Simulation summary

LDA gives LaCuSi3 (I4mm) an average DOS within approximately ±0.2 eV of the Fermi level of 0.408 states/eV per atom. r2SCAN gives Ti2HfCN2 (Imm2) a formation energy per atom of -1.66 eV/atom. In the lab, DyRuAsO (P4/nmm) shows a volume of 16.20 Å³/atom (295 K, diffraction). PET-OMat-S (machine-learned potential) predicts that DyRuAsO (P4/nmm) has a volume of 16.5 Å³ per atom. r2SCAN gives In$_{2}$AlGa$_{3}$P$_{6}$ (P1) an ε$_{∞}$ (isotropic average) of 9.137 and a long-wavelength index of refraction (isotropic average) of 3.023.